First-principles data

trigonal GeSiC in P3m1, #156, under 1.5 GPa / HSE12s+SOC / density of states within about 0.2 eV of the Fermi level: 0.153 states/eV per atom
Ba2HfS4 in I4/mmm, -2.25% biaxial strain in the (001) plane, other dimensions held / r2SCAN meta-GGA / mean distance to the nearest neighbour: 2.647 Å / shortest distance from Ba to its first shell of neighbours: 3.066 Å / longest distance from Ba to its first shell of neighbours: 3.433 Å
monoclinic Y₂TaNbO₈ in C2, #5 / HSE06+BSE / binding energy of the lowest direct exciton: 1.126 eV / energy of the lowest bright exciton: 4.970 eV / refractive index at 589 nm with excitons: 2.193
triclinic Mg₂AsP₇ in P1, #1, -1% (001) biaxial strain / r²SCAN+D3(BJ) / volume: 19.5 Å³ per atom
tetragonal WIr in P4/mmm, #123 / r2SCAN meta-GGA / density of states within about 0.2 eV of the Fermi level: 0.396 states/eV per atom / mean Fermi velocity: 8.431 10⁵ m/s / Drude plasma energy (mean over directions): 7.372 eV / Drude plasma energy (in the basal plane): 7.648 eV / Drude plasma energy (along c): 6.788 eV / resistivity times mean free path, ρλ (mean over directions): 8.280 10⁻¹⁶ Ω m²
Fe5Al4Si in P4/mmm / GGA-PBEsol / lattice constant a: 2.813 Å / lattice constant c: 14.17 Å / density: 6.148 g/cm³ / mean distance to the nearest neighbour: 2.429 Å
MgZrAuAg in F-43m / MS-PBEl / density of states within about 0.2 eV of the Fermi level: 0.445 states/eV per atom / mean Fermi velocity: 5.338 10⁵ m/s
hcp Re / PET-OMAD-S (machine-learned potential) / elastic constant C44: 132.5 GPa / Poisson's ratio (Hill average): 0.325 / longitudinal speed of sound in a polycrystal: 4.881 km/s / transverse speed of sound in a polycrystal: 2.485 km/s / elastic Debye temperature: 339.6 K; vs experiment: C44 162.5 GPa (single crystal, 298 K, adiabatic), Poisson's ratio 0.3, longitudinal speed of sound 5.3 km/s (polycrystal), transverse speed of sound 2.89 km/s (ultrasonic), Debye temperature 450 K
tetragonal TaTe₄ in P4/mcc, #124, +1.6% [001] uniaxial strain / PET-OMAD-S (machine-learned potential) (remark: without LO-TO splitting) / highest zone-center phonon: 184 cm⁻¹
Al2Ga3P3Se3 in Pm / DFT-LDA / volume: 21.7 Å³ per atom
In2B5P3As4 in R3m / GGA-PBEsol / volume: 15.9 Å³ per atom
hexagonal MgZnSSe in P6₃mc, #186, under 1 GPa / DFT-LDA / volume: 21.4 Å³ per atom
SnGe3 in R3m, +1% biaxial strain in the (0001) plane / vdW-DF2 / theoretical band gap: 0.00 eV
cubic V₆RuCo in Pm3̄, #200 / HSE06 hybrid DFT / density of states within about 0.2 eV of the Fermi level: 0.501 states/eV per atom
cubic Li₃ScPd₄ in Im3̄m, #229 / PET-OMAD-S (machine-learned potential) / formation energy: -0.56 eV per atom
tetragonal TiNi₅Sb in P4/mmm, #123, at the lattice parameters of TiPd₅Sb / r2SCAN meta-GGA / theoretical band gap: 0.00 eV
monoclinic Pd₃CuAg₂O₆ in P2/m, #10, at the lattice parameters of Pd₃Ag₂AuO₆ / SevenNet-0 (machine-learned potential) (remark: without LO-TO splitting) / highest zone-center phonon: 464 cm⁻¹
delafossite PdCoO₂, under 2.5 GPa / GGA-PBEsol / phonon-limited resistivity at 300 K: 4.1 μΩ cm; vs experiment: PdCoO2 (delafossite 3R, R-3m): resistivity 3.1 μΩ cm (in the basal plane, 295 K, four-wire transport on focused-ion-beam-patterned crystal)
trigonal ZrTaSeTe₃ in P3m1, #156 / r²SCAN+D3(BJ) / lowest optical phonon at the zone centre (negative if imaginary): 23.73 cm⁻¹
monoclinic TaNbAsP in Pc, #7, +1.5% (010) biaxial strain / SOGGA / volume: 16.5 Å³ per atom
rhombohedral CdHgS₂ in R3m, #160, under 6 GPa / HSE06 hybrid DFT / theoretical smallest direct gap: 1.159 eV
tetragonal Mg₅HgO₆ in P4/mmm, #123 / MACE-MPA-0 (machine-learned potential) / lowest optical phonon at the zone centre (negative if imaginary): -120.6 cm⁻¹
tetragonal Ti₂AlAg in P4/mmm, #123 / EAM (force field) / elastic constant C44: 33.68 GPa / Poisson's ratio (Hill average): 0.372 / longitudinal speed of sound in a polycrystal: 4.633 km/s / transverse speed of sound in a polycrystal: 2.091 km/s / elastic Debye temperature: 269.3 K
6H-SiC, +1% biaxial strain in (101̄0), no Poisson relaxation / PET-MAD-S 1.6 (machine-learned potential) / energy relative to the unstrained cell: 3.392 meV/atom / mean in-plane stress, positive in tension: 5.146 GPa